KTa3O5F6 (P-62m)
functional: r2SCAN, of the electrons alone, at long wavelengths
RI: 1.722
refractive index anisotropy (Δn): 0.362

AuSe₂ (Pa3̄)
functional: DFT-r2SCAN
ρ_calc: 8.60 g/cm3
decomposition energy ΔEd (compound minus competing phases): 132 meV/atom
atomization energy per atom: 2.78 eV atom⁻¹
density of states at the Fermi level: 0.46 per eV per atom

epsilon-VO(PO₄) (Cc)
functional: DFT-HSE06
calculated minimum direct band gap: 3.34 eV

ZnAl2As4 (P21), temperature: 300, bands: hse06, carriers: holes, doping: 19
functional: strained cells' stresses (r2SCAN)
P-wave modulus (AMSET input): 116 GPa

K₂SrZnBi₂ (R3̄m), element: Sr
functional: r2SCAN, harmonic
one-dimensional root-mean-square displacement of strontium at 298 K from r2SCAN: 0.156 Å

KTaB2O6 (Pmn21)
functional: DFT-r2SCAN
ρ_calc: 4.16 g/cm3
decomposition energy ΔEd (compound minus competing phases): 13 meV/atom
atomization energy per atom: 6.59 eV atom⁻¹

Rb₂HfGe₃O₉ (P6₃/m)
functional: DFT-r2SCAN
ρ_calc: 4.96 g/cm3
decomposition energy ΔEd (compound minus competing phases): -42 meV/atom
atomization energy per atom: 5.34 eV atom⁻¹

V3Re4Si (R-3m)
functional: DFT-r2SCAN
net magnetization: 0.00 μB/atom

CeHgN₂ (R3̄m)
functional: DFT-r2SCAN
net magnetization: 0.00 μB/atom

PdBr₂F (Immm)
functional: optB86b-vdW
net magnetization: 0.00 μB/atom

Li2MgSiS4 (Pc)
functional: DFT-r2SCAN
net magnetization: 0.00 μB/atom

LaMgO(BO3) (Pnma)
functional: HSE06, of the electrons alone, at long wavelengths
refractive index anisotropy (Δn): 0.044
RI: 1.823

TlIn3Br4 (Pmm2)
functional: optB86b-vdW
ΔHf: -0.73 eV atom⁻¹

NaBaAu₂Sb₂ (P3̄m1)
functional: DFT-PBEsol
net magnetization: 0.00 μB/atom

ThTiO4 (P21/c)
functional: r2SCAN, of the electrons alone, at long wavelengths
RI: 2.300
refractive index anisotropy (Δn): 0.084

SrNi₂P₂ (I4/mmm)
functional: DFT-r2SCAN
volume per atom: 16.8 Å³/atom

ScTc₂Al (Fm3̄m)
functional: DFT-r2SCAN
ρ_calc: 7.16 g/cm3
decomposition energy ΔEd (compound minus competing phases): 317 meV/atom
atomization energy per atom: 5.19 eV atom⁻¹
density of states at the Fermi level: 0.92 per eV per atom

BaC₄O₄ (P4/mcc)
functional: DFT-r2SCAN
ρ_calc: 3.08 g/cm3
atomization energy per atom: 6.08 eV atom⁻¹

ZnPO₃I (P2₁)
functional: r2SCAN+rVV10
highest zone-centre vibrational wavenumber excluding the longitudinal-optical (LO) shift: 1230 1/cm
Raman shift of the strongest line from 120 to 400 cm⁻¹: 185 1/cm
Raman efficiency of the most intense line between 120 and 400 cm⁻¹: 91.3 10⁻⁹ per cm and steradian
Raman efficiency summed over all non-longitudinal modes between 120 and 400 cm⁻¹: 147.8 10⁻⁹ per cm and steradian
area of the most intense Raman band in the 120–400 cm⁻¹ range as a percentage of the full-spectrum area: 29 %

RuCu₂Ga₃ (Cmmm)
functional: DFT-PBEsol
electron-phonon resistivity at 300 K: 13.2 μΩ cm

LiVO₃ (R3c)
functional: r2SCAN+rVV10
ΔHf: -2.55 eV atom⁻¹

K₃AuSO₄ (P4̄3m)
functional: r2SCAN+rVV10, without spin-orbit coupling, averaged at 300 K
average hole effective mass: 0.83 m₀

Th₂Mo₂C₃ (C2/m)
functional: DFT-PBEsol
ΔHf: -0.32 eV atom⁻¹

KCuO (Cmcm)
functional: r2SCAN, averaged at 300 K
average hole effective mass: 0.902 m₀

TlCrSnS₄ (P2/m)
functional: r2SCAN+rVV10
electron density-of-states effective mass: 2.10 m₀
minimum directional electron effective mass: 0.49 m₀
vertical energy gap from the conduction band edge to the next band up: 0.95 eV
hole DOS mass: 0.80 m₀
minimum eigenvalue of the hole effective-mass tensor: 0.25 m₀
hole effective mass in the heaviest direction: 1.51 m₀

K₂Zn₃SnAs₄ (Cm)
functional: r2SCAN+rVV10
ΔHf: -0.45 eV atom⁻¹

BiAsO₄ (Pmn2₁)
functional: DFT-r2SCAN
volume per atom: 14.6 Å³/atom
lab value: BiAsO4 (P21/c): volume = 13.35 Å³/atom (diffraction)

MgGa₂ (Fd3̄m)
functional: DFT-r2SCAN
volume per atom: 18.4 Å³/atom
lab value: MgGa2 (P63/mmc): volume = 19.01 Å³/atom (diffraction)

La₂Cl₃ (I4/mmm)
functional: r2SCAN+rVV10
ρ_calc: 5.23 g/cm3
atomization energy per atom: 4.67 eV atom⁻¹
density of states at the Fermi level: 0.335 per eV per atom

Mg₂RhH₆ (Fm3̄m), temperature: 50
functional: PET-MAD, anharmonic (SCPH), on a structure that the potential relaxed and DFT didn't
lowest static phonon frequency in the supercell at 50 K (SCPH, machine-learned potential): 77 1/cm
static ω of the softest cell-doubling phonon (T = 50 K, SCPH, ML potential): 93 1/cm
static ω(Γ) of the lowest optical branch at T = 50 K (SCPH, MLIP): 142 1/cm
σ^A(50 K) from SCPH using an ML potential: 0.39
volume at 50 K from SCPH with a machine-learned potential: 8.60 Å³/atom
vibrational free energy at 50 K from SCPH with a machine-learned potential: 133.9 meV/atom

NiAs-type CoSb (P63/mmc)
functional: DFT-r2SCAN
α_sol (flat surface): 46 %
quasi-static Q_LSPR (−ε1/ε2) at 250 nm: 0.41
spectral reflectance at 250 nm: 57 %
light transmittance τv of a layer of thickness 10 nm under daylight illumination: 43 %
reflectance difference between polarizations at 250 nm: 0 points
ωp,mid/ωp,max (principal values): 1

BiSbCl₂ (C2/m)
functional: r2SCAN+D4
ΔHf: -0.76 eV atom⁻¹